Task: estimate the HSE06 result for Ba2V3O9 (space group P21) (+0.5% biaxial strain in the (001) plane).
Answer: volume 15.2 Å³/atom
In the lab, unstrained Ba2V3O9 (P21) shows a volume of 14.70 Å³/atom (diffraction).

Q: What does r2SCAN give for LaAg₂Si₂ (space group #69)?
A: The volume is 19.8 Å³/atom.
When LaAg2Si2 (I4/mmm) is measured, the volume is 19.63 Å³/atom (diffraction).